First-principles data

Formula & Space group & Case & Theory & Remark & Result & experiment \\
\hline
rhombohedral Hf$_{2}$VS$_{6}$ & R-3 & at 3 GPa & DFT-LDA & - & net magnetic moment μ 0.11 Bohr magnetons per atom & - \\
tetragonal RuBi$_{4}$I$_{2}$ & I4/m & - & rev-vdW-DF2 & - & mean atomic volume 34.2 Å^3/atom & - \\
trigonal Ba$_{3}$Ta$_{2}$CrO$_{9}$ & P-3m1 & +2% uniaxial strain along [0001] & HSE06 hybrid DFT & - & net magnetic moment μ 0.13 Bohr magnetons per atom & - \\
hexagonal SrPdAl & P-62m & - & GGA-PBEsol & - & E$_{f}$ -0.56 eV/atom & - \\
monoclinic Mg$_{2}$TaN$_{3}$ & C2/c & +0.75% uniaxial strain along [010] & MS2 & - & calculated electronic band gap 1.83 eV & - \\
HgSnSeTe & P3m1 & - & r²SCAN+rVV10 & - & mass density 6.722 g/cm³; mean nearest-neighbor separation 2.781 Å; cell length a 4.290 Å; length of lattice vector c 16.30 Å; mean distance d$_{avg}$ of the 4 nearest atoms from the Hg site 2.728 Å & - \\
monoclinic Ir$_{4}$In$_{3}$Sn$_{3}$ & P2/m & - & rMS-RPBEl & - & mean atomic volume 19.4 Å^3/atom & - \\
tetragonal Co$_{2}$Pt$_{2}$PdNi & P4mm & - & DFT-LDA & - & mean atomic volume 12.5 Å^3/atom & - \\
inverse Heusler Fe$_{2}$CoGe & - & -1% biaxial strain in the (110) plane & GGA-PBEsol & - & m$_{L}$ (most magnetic element) 0.034 μ_B; strain energy 2.994 meV per atom; avg. in-plane stress (+ = tension) -4.311 GPa & - \\
rhombohedral TlIF$_{6}$ & R-3m & - & r²SCANh & - & calculated electronic band gap 4.68 eV & - \\
orthorhombic ordered ZnSe$_{0.125}$Te$_{0.875}$ & Pmm2 & +3.6% shear strain between [100] and [001] & DFT-LDA & doubtful & extinction coefficient k at 193 nm 2.461 & - \\
tetragonal GdPd$_{2}$Si$_{2}$ & I4/mmm & - & GGA-PBEsol & - & mean atomic volume 16.8 Å^3/atom & - \\
BaAl2HfO6 & R-3 & - & r2SCAN meta-GGA & - & CBM effective mass 0.59 mₑ & - \\
cubic HoAl$_{2}$ & Fd-3m & +3.6% uniaxial strain along [001], other dimensions held & GGA-PBEsol & not the ground state & DOS near E$_{F}$ (about ±0.2 eV) 5.576 states/eV per atom; spin polarization near the Fermi level -88.85 %; maximum atom-resolved spin moment 3.529 μ_B; strain energy 12.07 meV per atom; σ (uniaxial, tension positive) 5.011 GPa & unstrained HoAl2 (Fd-3m): ordered moment = 8.6 μB (for Ho, polarized neutron diffraction) \\
orthorhombic BaBiCuTe$_{3}$ & Cmcm & - & GGA-PBEsol & - & median optical transition energy 2.697 eV & - \\
In5GaN3Sb3 & P3m1 & - & GGA-PBEsol & - & DOS near E$_{F}$ (about ±0.4 eV) 0.337 states/eV per atom & - \\